According to MACE-MPA-0 (machine-learned potential), In5P4Sb in I-4 (remark: without LO-TO splitting) has a highest zone-center phonon frequency of 315 cm-1.
At the SCAN level, zinc cadmium oxide (ZnCdO2) in P4/mmm ((100) biaxial strain, ε = +2.4%) shows a theoretical band gap of 0.0 eV.
When HfSiO4 (zircon type (hafnon), I41/amd) is measured, the density is 6.97 g/cm³ (synthetic). At the DFT-PBEsol level, hafnium orthosilicate (HfSiO4) in Fmmm shows a density of 3.190 g/cm³, a mean distance to the nearest neighbour of 1.721 Å, a lattice constant a of 5.567 Å, a lattice constant b of 13.53 Å, a lattice constant c of 14.96 Å and a mean distance from the Hf site to its 4 nearest neighbours of 1.921 Å.
At the MACE-MPA-0 (machine-learned potential) level, Bi2CoAlO6 in P4/mmm shows a lowest optical phonon at the zone centre (negative if imaginary) of -243.8 cm⁻¹.
According to MACE-MPA-0 (machine-learned potential), La2CoSnO6 in Fm-3m (remark: without LO-TO splitting) has a highest zone-center phonon frequency of 727 cm-1.
At the PBE+D2 level, In4As3P in P-43m shows a volume of 27 Å³/atom.
At the DFT-PBE level, cubic tin monophosphide shows a formation energy of 0.0 eV/atom.
According to DFT-PBEsol, V4FeS8 in F-43m has a density of states within about 0.4 eV of the Fermi level of 0.907 states/eV per atom, a spin polarisation near the Fermi level of -28.09 % and a largest spin moment on one atom of 3.065 μB.
At the DFT-PBEsol level, Be3NF3 in Pm-3m shows a density of 3.354 g/cm³, a mean distance to the nearest neighbour of 1.824 Å, a lattice constant a of 3.648 Å and a mean distance from the Be site to its 6 nearest neighbours of 1.824 Å.
At the DFT-PBE level, CoAu3AgCd3 intermetallic in P4mm (uniaxial [001] strain of -2.4%) shows a density of states within about 0.2 eV of the Fermi level of 0.554 states/eV per atom, a spin polarisation near the Fermi level of -47.86 %, a largest spin moment on one atom of 1.552 μB, an energy relative to the unstrained cell of 1.025 meV/atom and a uniaxial stress, positive in tension of -0.692 GPa.
According to DFT (LDA), CdSnGe2O4 in I4mm has a formation energy of -1.2 eV/atom.
According to PBE+D3(BJ), W3MoS3Se5 in P3m1 has a theoretical band gap of 0.5 eV.
According to DFT-PBEsol, Co2HfV2 in I4/mmm has a density of states within about 0.2 eV of the Fermi level of 0.813 states/eV per atom.
At the DFT-PBEsol level, Fe3Co2 intermetallic in I4/mmm (+2.25% (001) biaxial strain, out-of-plane dimension fixed) (remark: doubtful) shows a net magnetic moment of 2.3 μB/atom.
According to DFT-r2SCAN, Hf5ZrCN5 in Cm has a volume of 12 Å³/atom.
According to PBEsol+D3(BJ), In9Ga3Se6TeS5 in P31m ((0001) biaxial strain, ε = -2%) has a hole mass (harmonic mean over directions) of 0.262 m_e.
According to CHGNet 0.3.0 (machine-learned potential), Mg2CrSeO8 in Amm2 has a bulk modulus of 50 GPa.
In the lab, Ta (Im-3m) shows a volume of 18.01 Å³/atom (diffraction). At the DFT-r2SCAN level, Ta in Im-3m shows a volume of 18 Å³/atom.
According to DFT (LDA), InAuP2O6 in C2 has a theoretical band gap of 0.3 eV.
At the DFT-r2SCAN level, a free-standing 2D crystal of titanium tin sulfide (Ti3SnS8) shows an electron affinity of 6.2 eV.
At the MACE-MPA-0 (machine-learned potential) level, NbTi2MoN4 in P4/mmm shows a bulk modulus of 261 GPa.
At the PET-OMAD-S (machine-learned potential) level, GaAl2PAs2 in I-4m2 ((001) biaxial strain, ε = +1%) shows an energy relative to the unstrained cell of 1.390 meV/atom and a mean in-plane stress, positive in tension of 1.011 GPa.
According to PET-OMat-S (machine-learned potential), ZrSiC2 in P6_3mc has a bulk modulus of 162 GPa.
At the DFT-PBEsol level, titanium cobalt nickel silicide (TiCoNiSi6) in P3m1 (under +3% shear between [0001] and [11-20]) shows a density of states within about 0.2 eV of the Fermi level of 0.254 states/eV per atom, an energy relative to the unstrained cell of 4.140 meV/atom and a shear stress of 3.204 GPa.
According to DFT-PBEsol, strontium lead manganese oxide (Sr2PbMnO6) in P-3m1 (remark: not the ground state) has a lowest optical phonon at the zone centre (negative if imaginary) of -131.9 cm⁻¹.
According to DFT-PBE, HfV3 intermetallic in P4/mmm has a density of 8.766 g/cm³, a mean distance to the nearest neighbour of 2.663 Å, a lattice constant a of 3.115 Å, a lattice constant c of 6.468 Å and a mean distance from the V site to its 12 nearest neighbours of 2.808 Å.
According to DFT-PBEsol, RbInClBr in P4mm has a formation energy of -1.3 eV/atom.
At the PET-OMat-S (machine-learned potential) level, tantalum sulfide (TaS4) in P4/mcc shows a formation energy of -0.5 eV/atom.
At the DFT (LDA) level, tantalum niobium phosphide (TaNbP2) in Pc shows a volume of 15 Å³/atom.
At the DFT-PBE level, calcium mercury oxide (Ca3HgO4) in P4/mmm shows a hole mass (harmonic mean over directions) of 0.605 m_e.
According to HSEsol, In6TeO12 in R-3 has a theoretical band gap of 2.6 eV.
According to DFT-PBEsol, lithium nickel chloride (Li2NiCl4) in Cmmm has a formation energy of -1.4 eV/atom.